formula & symmetry & case & measured & theory & remark & result \\
\hline
half-Heusler YPtSb & - & ε_biax = -1% in the (001) plane & - & DFT-PBEsol & - & density 9.790 g/cm^3; average nearest-neighbor distance 2.817 Å; shortest Sb–X distance (X in the first shell) 2.817 Å; longest Sb bond length in the first coordination shell 2.817 Å; εzz (z normal to the (001) plane) 0.869 % \\
MoZrN2 & P63/mmc, #194 & - & - & DFT-PBEsol & - & V/N 11 Å³/atom \\
WMoGe2Si2 & P4mm & - & - & PET-MAD-S 1.6 (machine-learned potential) & - & V/N 14 Å³/atom \\
InAlO3 & P63/mmc, #194 & - & - & DFT (r2SCAN) & doubtful: it includes the strain energy of another functional's geometry & E_form -2.6 eV atom⁻¹ \\
h-BN & - & - & Young's modulus 85.5 GPa (hexagonal, ceramic, 298 K, hot-pressed, parallel to pressing direction), C11 811 GPa (hexagonal layered, inelastic x-ray scattering), C12 150 GPa (hexagonal, pyrolytic); BN (cubic (c-BN), F-43m): shear modulus 405 GPa & DFT (LDA) & - & G_Hill 102.3 GPa; Hill-averaged Young's modulus 252.0 GPa; elastic constant C11 950.2 GPa; elastic constant C12 238.9 GPa; elastic constant C13 0.42 GPa \\
Mo6Cu7 & R-3m & - & - & DFT-PBE & - & near-Fermi-level density of states (DOS, window half-width ≈ 0.4 eV) 0.829 states/eV per atom \\
Ta2O5 & C2/m, #12 & - & Ta2O5 (Pmmm): volume 12.73 Å³/atom (diffraction) & DFT-PBE & - & V/N 19 Å³/atom \\
CdZnSeTe & R3m, #160 & ε_biax = -0.8% in the (0001) plane & - & DFT-PBE & - & lowest Γ-point phonon frequency excluding acoustic modes (imaginary reported as negative) 38.96 1/cm \\